Computed values

| Crystal | Space group | System | Theory | Remark | Result | lab value |
|---|---|---|---|---|---|---|
| Ge₅Si(112̄0) slab | P3m1, #156 | 6.1-Å-thick slab passivated with hydrogen | RPBE | - | electron affinity χ 3.26 eV | - |
| CrSnO4 | Cmmm | (100) surface, 6.5 Å film | PBEsol | - | surface energy 0.97 J m-2 | - |
| Mg2CdZnTeSO2 | Pm | - | SevenNet-0 (machine-learned potential) | - | formation energy -1.23 eV/atom | - |
| Nb3AlC2 | P63/mmc | - | r2SCAN | - | lattice parameter a 3.116 Å; c-axis length 19.19 Å | - |
| EuFe₂As₂ | I4/mmm, #139 | - | PBEsol | - | lattice parameter a 3.931 Å; c-axis length 10.36 Å; crystal density 8.576 g/cm³; average nearest-neighbor distance ⟨dNN⟩ 2.451 Å; shortest interatomic contact 2.283 Å | a = 3.907, c = 12.114 Å (ThCr2Si2-type tetragonal, single crystal, powder x-ray diffraction) |
| gamma-P3N5 | Imm2 | - | optB88-vdW | - | electron band mass 0.88 m_e | - |
| half-Heusler YPdSb | - | neutral Y-site vacancy (VY), 24-atom host supercell, chemical potentials taken from the elemental phases | LDA | doubtful: it includes the strain energy of another functional's geometry | E_f 5.13 eV | - |
| matlockite-type SrFBr(100) slab | P4/nmm, #129 | thickness t = 6.3 Å | HSE06@PBE | - | ionization energy 6.33 eV | - |